Calculated properties

crystal  space group  case  method  remark  result  experiment
GdVO4 (gadolinium vanadate)  -  (100)-oriented film, approximately 7 Å thick  r2SCAN  -  max. atomic spin moment ms 6.920 Bohr magnetons  -
Mg15Y  No. 187  Li dopant on a Mg site (Li_{Mg}) (site 5 of 5), site fraction 1/30  HISS  -  density of states within about 0.4 eV of the Fermi energy 0.385 states/eV per atom  -
AlSCl  No. 156  free-standing 2D crystal, 2-layer  SG4  doubtful  ionization potential 7.7 eV  -
ZrTiAs  No. 139  (100)-oriented surface, d_slab = 3.7 Å  HSE06  doubtful: it includes the strain energy of another functional's geometry  surface formation energy 2.1 J m⁻²  -
ordered Pb3CdTe0.5S0.5Se3  No. 107  -  HSE06  -  density 7.721 g cm⁻³; mean nearest-neighbor separation 2.901 Å; unit-cell parameter a 6.130 Å; c 24.06 Å; mean separation ⟨d⟩ between sulfur and its 6 closest neighbors 3.002 Å; mean separation ⟨d⟩ between tellurium and its 6 closest neighbors 3.095 Å  -
Fr3Cu3As2  No. 166  Sb dopant on an As site (Sb_{As}), site fraction 1/8  ωB97X  -  theoretical largest eigenvalue gap in the neighborhood of the Fermi level 5.847 eV; theoretical energy gap between occupied and unoccupied states 5.847 eV  -
ordered ZnSn0.5Si0.5As2  No. 121  (100)-oriented surface, d_slab = 8.5 Å  HISS  -  theoretical bandgap 0.8 eV  -
Ru2Ni2Cu3  No. 160  (11-20)-oriented surface, d_slab = 6.4 Å  AM05  doubtful  work function 4.2 eV  -
Zr3Hf2TiGeSi2  No. 38  -  PET-MAD-S 1.6 (machine-learned potential)  -  bulk modulus K 119 GPa  -
Sc2Ge  No. 129  (001)-oriented surface, d_slab = 22.3 Å  r2SCAN  -  density of states within about 0.2 eV of the Fermi energy 0.554 states/eV per atom  -
CaV3O8  No. 12  (110)-oriented surface, d_slab = 14.0 Å  vdW-DF2  -  total magnetic moment per atom 0.1 μB per atom  -
CdS (cadmium sulfide)  No. 36  -  Stillinger-Weber (force field)  -  atomic volume 25 Å3/atom  CdS (F-43m): volume 24.81 Å³/atom (diffraction)
NbCu2Zn3  P4/mmm  Cd substituting for Zn (14-fold site), 1 in 12  PBEsol  -  substitution energy 0.5 eV  -
TlCl2Br  Cm  sheet, 1 layer  HISS+SOC  -  theoretical minimum vertical band gap 3.603 eV  -
CuInSeS  Cc  -  PET-OMat-S (machine-learned potential)  -  formation energy -0.5 eV/atom  -
YWN3  No. 12  (010)-oriented surface, d_slab = 5.3 Å  HSE12s  doubtful: it includes the strain energy of another functional's geometry  surface formation energy 1.6 J m⁻²  -
ScZrN2  No. 166  O dopant on a N site (O_{N}), site fraction 1/14  PBEsol  -  substitution energy -1.9 eV  -
CaNi4Sn2  No. 140  Bi dopant on a Sn site (Bi_{Sn}), site fraction 1/8  TASK  -  density of states within about 0.4 eV of the Fermi energy 0.583 states/eV per atom  -
Zn2Pt16Si9  No. 1  well-separated dopants  PBEsol  -  shortest Zn–Zn distance 4.232 Å  -
MnPd5Ni6  Pmm2  -  BEEF-vdW  -  total magnetic moment per atom 0.7 μB per atom  -
ordered Sr0.25Ca0.75HfSb2  No. 166  -  PET-OMat-S (machine-learned potential)  -  polycrystalline shear modulus in the Voigt-Reuss-Hill approximation 26.78 GPa; Young's modulus (Voigt–Reuss–Hill average) 69.31 GPa; elastic tensor component C11 89.13 GPa; elastic tensor component C12 31.80 GPa; elastic tensor component C13 46.47 GPa; elastic tensor component C33 77.41 GPa  -
Ti3Ni4Ge2SnSi  No. 44  -  vdW-DF-cx  doubtful: it includes the strain energy of another functional's geometry  ΔH_mix relative to Ti3Ni4Ge2Si2 (Immm) and Ti3Ni4Ge2Sn2 (Immm) 2.674 meV/atom  -
Fe5BrO8  No. 6  pair in the close arrangement  r²SCAN+rVV10  -  density of states within about 0.4 eV of the Fermi energy 0.391 states/eV per atom; spin polarization around the Fermi energy -96.10 %; total spin magnetic moment of the cell 46 Bohr magnetons; max. atomic spin moment ms 3.942 Bohr magnetons  -
Sc2Se3  Fddd  (001) surface, 5.7 Å film  N12  -  conduction band minimum below the vacuum level 3.8 eV  -
V2W  No. 227  -  HSE06  -  Poisson's ratio (Voigt–Reuss–Hill average) 0.323  -
YMnCo4  No. 216  Fe dopant on a Mn site (Fe_{Mn}), site fraction 1/4  rev-vdW-DF2  doubtful: it includes the strain energy of another functional's geometry  substitution energy 0.1 eV  -
HfIr8  No. 139  -  SevenNet-l3i5 (machine-learned potential)  -  elastic tensor component C44 157.9 GPa; Poisson's ratio (Voigt–Reuss–Hill average) 0.338; speed of sound (longitudinal, polycrystalline) 4.627 km/s; aggregate shear-wave velocity VS 2.292 km/s; θD from elastic constants 310.6 K  -
ordered Cd0.75Hg0.25Te  No. 25  -  HSE06  -  theoretical largest eigenvalue gap in the neighborhood of the Fermi level 1.058 eV; theoretical energy gap between occupied and unoccupied states 1.058 eV  Cd0.75Hg0.25Te (alloy, F-43m): optical gap 1.03 eV (film, electrodeposited, annealed at 300 C, optical absorption)
Ba2Ga2O5  No. 12  -  TASK  doubtful  hole effective mass mh* harmonically averaged over directions 3.267 m0  -
TiMo7N8  No. 187  -  r²SCAN+SOC  -  density of states within about 0.4 eV of the Fermi energy 0.394 states/eV per atom  -
Pt6Cu5Sb  -  (001) film, about 12 Å thick (on the ordered crystal's own axes), with Ni for the outermost Cu  PBEsol  -  work function 5.4 eV  -
ordered HfS1.5Se0.5  No. 6  free-standing 2D crystal, 2-layer  HSE06+D3  doubtful  electron effective mass m* 0.41 m0  -